DFT results

Q: What does DFT (PBEsol) give for SnSi₂O₆ [No. 21] (+4.5% biaxial strain in the (001) plane)?
A: The total energy per atom referenced to zero strain is 17.55 meV atom⁻¹ and the mean in-plane stress σ∥ (positive = tensile) is 3.958 GPa.

Q: What does GFN1-xTB (tight binding) give for TaW₂MoSe₈ [No. 25] (+2% biaxial strain in the (010) plane)?
A: The DOS within ~0.4 eV of EF is 0.288 states/eV per atom, the total energy per atom referenced to zero strain is 8.445 meV atom⁻¹ and the mean in-plane stress σ∥ (positive = tensile) is 3.476 GPa.

Q: What does MEAM (force field) give for Fe₂Co₃Ni₃ [No. 115]?
A: The incompressibility is 200 GPa.

Task: estimate the vdW-DF-cx result for GaYN₂ [No. 8] (remark: doubtful: it includes the strain energy of another functional's geometry).
Answer: formation energy from the elements -0.98 eV per atom

Q: What does DFT-LDA give for MgSnO₂ [No. 25] (remark: doubtful: it includes the strain energy of another functional's geometry)?
A: The formation energy from the elements is -1.82 eV per atom.

Q: What does EAM (force field) give for NiCu₄Al₂ [No. 160] (+1.5% biaxial strain in the (0001) plane) (remark: doubtful: it relaxed to a cell whose proportions differ from the given one's by over 8%)?
A: The cell volume per atom is 13.4 Å3/atom.

Task: estimate the PET-OMAD-S+D3(BJ) (machine-learned potential) result for ordered In₁.₅Ga₀.₅S₃ [No. 146].
Answer: formation energy from the elements -0.69 eV per atom

Task: estimate the DFT (PBEsol) result for ordered Sn₀.₅Si₀.₅C [No. 156] (-1.2% biaxial strain in the (0001) plane).
Answer: hole eff. mass (directional harmonic avg.) 0.453 m_e

Q: What does MACE-MPA-0 (machine-learned potential) give for ordered AlP₀.₅Sb₀.₅ [No. 160] (+1% biaxial strain in the (0001) plane, other dimensions held)?
A: The frequency of the lowest Γ-point optical mode (negative values denote imaginary frequencies) is 75.48 1/cm.

Q: What does DFT (PBEsol) give for ordered Al₂Hf₀.₅Ti₀.₅O₅ [No. 38] (+1.2% biaxial strain in the (001) plane)?
A: The cell volume per atom is 10.8 Å3/atom.

Task: estimate the r2SCAN meta-GGA result for Sn₂SbVO₆ [No. 25].
Answer: magnetic moment 0.08 μ_B/atom

Q: What does DFT (PBEsol) give for Li2ZnSnSe4 [I-4]?
A: The hole eff. mass (directional harmonic avg.) is 0.411 m_e.

Task: estimate the DFT (PBEsol) result for Nb₃WC₂ [No. 8] (+1% uniaxial strain along [001], other dimensions held).
Answer: DOS within ~0.2 eV of EF 0.388 states/eV per atom, total energy per atom referenced to zero strain 1.840 meV atom⁻¹ and uniaxial stress (tension positive) 4.680 GPa

Task: estimate the DFT (PBEsol) result for ordered GaSb₀.₂₅As₀.₇₅ [No. 215] (on the lattice of In4SbAs3).
Answer: incompressibility 19 GPa

Q: What does r2SCAN meta-GGA give for a two-dimensional crystal of ordered Sn₀.₅Si₀.₅SSe (on the lattice of SnGeS2Se2) (remark: doubtful)?
A: The ionization potential (IP) is 6.52 eV.

Q: What does rVV10 give for Fe2SSe [P4mm] (remark: doubtful)?
A: The formation energy from the elements is -0.38 eV per atom.

Task: estimate the DFT (PBEsol) result for rock salt GaN [No. 225].
Answer: cell volume per atom 9.4 Å3/atom
In experiments on GaN (P63mc), the volume is 11.52 Å³/atom (diffraction).

Task: estimate the MACE-MPA-0 (machine-learned potential) result for a sheet of HAlO2 (+2.4% uniaxial strain in its plane, at right angles to a shortest lattice vector).
Answer: total energy per atom referenced to zero strain 3.154 meV atom⁻¹ and in-plane uniaxial stress (+ tensile, − compressive) 3.049 N/m

Task: estimate the DFT (PBEsol) result for CsCl-type MgSc (started as Pmma).
Answer: DOS within ~0.4 eV of EF 1.106 states/eV per atom and E − E(CuPt-type) -57.32 meV atom⁻¹

Task: estimate the r2SCAN meta-GGA result for ordered Si₀.₅Sn₀.₅ [No. 156].
Answer: elastic stiffness c33 147.3 GPa, elastic stiffness c44 32.81 GPa, Poisson's ratio (Voigt–Reuss–Hill average) 0.229, calculated Vickers hardness (empirical relation) 6.350 GPa, speed of sound (longitudinal, polycrystalline) 5.163 km s⁻¹ and S-wave velocity of the polycrystalline material 3.060 km s⁻¹

Q: What does r2SCAN meta-GGA give for TiMoCo4 [F-43m]?
A: The cell volume per atom is 11.9 Å3/atom.

Q: What does DFT (PBEsol) give for Nb2TiVS8 [Cm] (+1% biaxial strain in the (001) plane)?
A: The cell volume per atom is 21.0 Å3/atom.

Task: estimate the DFT (PBE) result for MnNbS₄ [No. 38] (+1.6% biaxial strain in the (100) plane) (remark: doubtful).
Answer: DOS within ~0.4 eV of EF 0.438 states/eV per atom

Q: What does DFT (PBEsol) give for V₂O₅ [No. 2]?
A: The cell volume per atom is 12.9 Å3/atom.
In experiments on V2O5 (Pmmn), the volume is 12.91 Å³/atom (diffraction).

Task: estimate the PET-MAD-S 1.6 (machine-learned potential) result for TiGeC2 [P63mc].
Answer: frequency of the lowest Γ-point optical mode (negative values denote imaginary frequencies) 94.32 1/cm

Q: What does r2SCAN meta-GGA give for La3AgSnS7 [P63] (on the lattice of La3AgGeS7)?
A: The theoretical lowest direct bandgap is 2.507 eV.

Q: What does SevenNet-l3i5 (machine-learned potential) give for V₂WCN₂ [No. 6]?
A: The formation energy from the elements is -0.51 eV per atom.

Task: estimate the DFT (PBE) result for CuAu-ordered GaP₀.₅As₀.₅.
Answer: cell volume per atom 22.6 Å3/atom

Q: What does DFT (PBE) give for Ta₂MoSi₆ [No. 21]?
A: The cell volume per atom is 14.3 Å3/atom.

Q: What does DFT (PBE) give for CaSO4 [F-43m] (+2% uniaxial strain along [111])?
A: The effective mass of electrons is 0.70 m_e.

Q: What does PET-MAD-S 1.6+D3(BJ) (machine-learned potential) give for ScInN2 [R-3m] (remark: without LO-TO splitting)?
A: The highest optical phonon frequency at Γ is 617 1/cm.

Q: What does DFT (PBEsol) give for Mn₂PtNi₅ [No. 65] (+2% uniaxial strain along [100], other dimensions held)?
A: The theoretical VBM–CBM gap is 0.00 eV.